{"compound": "HfMoN2", "space_group": "P-6m2", "method": "PW91", "near-Fermi-level density of states (DOS, window half-width ≈ 0.2 eV) [states/eV per atom]": 0.419, "Fermi-surface average of vF [10⁵ m/s]": 4.769}
{"compound": "WTaS3Se", "space_group": "P3m1, #156", "system": "neutral Cu in an interstitial position, 36-atom cell", "method": "r2SCAN+D3(BJ)", "near-Fermi-level density of states (DOS, window half-width ≈ 0.4 eV) [states/eV per atom]": 0.412}
{"compound": "ordered GeS0.5Te0.5", "space_group": "Cm, #8", "system": "(010) surface plane, 6.0 Å film", "method": "MS2", "electron affinity [eV]": 4.28}
{"compound": "NaCl-type SnSe", "system": "Al-for-Sn substitution, 1 in 16", "method": "DFT-PBEsol", "substitution energy [eV]": 0.31}
{"compound": "PdCoO2 delafossite", "system": "neutral Pd vacancy, 28-atom cell, from the pure elements", "method": "DFT-PBE", "remark": "doubtful: it includes the strain energy of another functional's geometry", "formation enthalpy [eV]": 1.14}
{"compound": "Ba-Zn-Sn compound BaZn2Sn2", "system": "(100) film, about 7 Å thick, with Rb for the outermost Ba", "method": "DFT-PBEsol", "near-Fermi-level density of states (DOS, window half-width ≈ 0.2 eV) [states/eV per atom]": 0.459}
{"compound": "Na4B2O5", "space_group": "C2/c, #15", "method": "MACE-MPA-0 (machine-learned potential)", "volume per atom [A^3/atom]": 11.9, "observed": "volume 11.42 Å³/atom (diffraction)"}
{"compound": "HfTi2N3 (hafnium titanium nitride)", "space_group": "P-3m1, #164", "method": "DFT-PBE", "near-Fermi-level density of states (DOS, window half-width ≈ 0.4 eV) [states/eV per atom]": 0.365}